Simulation summary

With PBEsol+SOC, we obtain for the Ta-Cd compound Ta₂Cd (I4/mmm, No. 139) a N(E) within ~0.2 eV of E_F of 1.184 states/eV per atom and a Fermi velocity averaged over the Fermi surface of 2.942 10⁵ m/s.

Experimentally, AgAlS2 (I-42d) at ambient pressure has a volume of 20.80 Å³/atom (diffraction). With hybrid DFT (HSE06), we obtain for chalcopyrite silver thioaluminate (at 3 GPa) a mean atomic volume of 20.5 Å³/atom.